First-principles data

AsBa2I2 (C2/m) | HSE06 | calculated energy gap 1.45 eV
intermetallic CaAu8 (P-31m) | r2SCAN | calculated energy gap 0.00 eV
ordered Na2Se0.5S0.5 (P4/mmm) | HSE06 | calculated energy gap 3.20 eV
olivine-type BeF4Na2 | r2SCAN0 | calculated energy gap 10.46 eV
TlCuZrSe3 (thallium copper zirconium selenide) (Cmcm) | HSE06 | calculated energy gap 1.05 eV
scheelite O4ScV | HSE06 | calculated energy gap 3.98 eV [experiment: O4ScV (I41/amd): optical gap = 3.49 eV (77 K, lowest band of the luminescence excitation spectrum)]
intermetallic Hf9Re4Al (P63/mmc) | r2SCAN | calculated energy gap 0.00 eV
BaS4SiZn (I222) | r2SCAN+rVV10 | calculated energy gap 3.21 eV
NaInBr2 (sodium indium bromide) (Cmcm) | HSE06 | calculated energy gap 1.31 eV
As3CsGa4Se2 (P-4m2) | HSE06 | calculated energy gap 1.53 eV
BaLi2Se4Si (I-42m) | HSEsol | calculated energy gap 2.71 eV [experiment: band gap = 2.47 eV (tetragonal)]
Cs2PbCu4S4 (cesium lead copper sulfide) (C2/m) | DD-r2SCANH with spin-orbit coupling | calculated energy gap 1.53 eV